Computed values

Slack's formula on r2SCAN+rVV10's elastic constants run on orthorhombic Cd2ZnTe2Se (space group Cmc2_1, No. 36) finished: κ_lat at 300 K from Slack's equation = 0.9 W/(m·K)
Slack's formula on r2SCAN's elastic constants run on pseudowollastonite-type barium germanate (space group C2/c, No. 15) finished: κ_lat at 300 K from Slack's equation = 1.5 W/(m·K)
Slack's formula on r2SCAN+rVV10's elastic constants run on pyrite-type zinc diselenide finished: κ_lat at 300 K from Slack's equation = 2.9 W/(m·K)
Slack's formula on r2SCAN's elastic constants run on tetragonal Ag8InAl7Te16 (space group I-4, No. 82) finished: κ_lat at 300 K from Slack's equation = 0.5 W/(m·K)
Slack's formula on r2SCAN+U's elastic constants run on triclinic Ba7La16Cu4CoPt4O40 (space group P1, No. 1) finished: κ_lat at 300 K from Slack's equation = 1.2 W/(m·K)
Slack's formula on r2SCAN+rVV10's elastic constants run on tetragonal copper indium telluride (space group I-42d, No. 122) finished: κ_lat at 300 K from Slack's equation = 2.0 W/(m·K) [lab value: thermal conductivity = 6.12 W/(m K) (polycrystal, 295 K, laser flash)]
Slack's formula on r2SCAN+rVV10's elastic constants run on monoclinic BaMn2O4 (space group P2_1/m, No. 11) finished: κ_lat at 300 K from Slack's equation = 2.6 W/(m·K)
Slack's formula on r2SCAN+U's elastic constants run on monoclinic K2FeF5 (space group C2/m, No. 12) finished: κ_lat at 300 K from Slack's equation = 2.2 W/(m·K)
Slack's formula on r2SCAN's elastic constants run on La17MnSn6O36 (space group P1) finished: κ_lat at 300 K from Slack's equation = 0.7 W/(m·K)
Slack's formula on r2SCAN+rVV10's elastic constants run on Ruddlesden-Popper Ba2ZrO4 finished: κ_lat at 300 K from Slack's equation = 10.5 W/(m·K)
Slack's formula on r2SCAN's elastic constants run on PbMg26Se27 (space group Fm-3m) finished: κ_lat at 300 K from Slack's equation = 3.4 W/(m·K)
Slack's formula on r2SCAN's elastic constants run on monoclinic FeAsTe (space group P2_1/c, No. 14) finished: κ_lat at 300 K from Slack's equation = 29.1 W/(m·K)
Slack's formula on r2SCAN+rVV10's elastic constants run on stannite Cu2HgSiTe4 finished: κ_lat at 300 K from Slack's equation = 2.1 W/(m·K)
Slack's formula on r2SCAN's elastic constants run on Cu2HgO4 (space group P-1) finished: κ_lat at 300 K from Slack's equation = 0.8 W/(m·K)
Slack's formula on r2SCAN's elastic constants run on monoclinic Cu8MnAl7O16 (space group C2/m, No. 12) finished: κ_lat at 300 K from Slack's equation = 4.1 W/(m·K)
Slack's formula on r2SCAN+rVV10's elastic constants run on calcite-type GaBO3 (space group R-3c) finished: κ_lat at 300 K from Slack's equation = 22.5 W/(m·K)
Slack's formula on r2SCAN's elastic constants run on tetragonal Al2AsP (space group P-4m2, No. 115) finished: κ_lat at 300 K from Slack's equation = 20.5 W/(m·K)
Slack's formula on r2SCAN's elastic constants run on monoclinic Ca2VN3 (space group C2/c, No. 15) finished: κ_lat at 300 K from Slack's equation = 5.5 W/(m·K)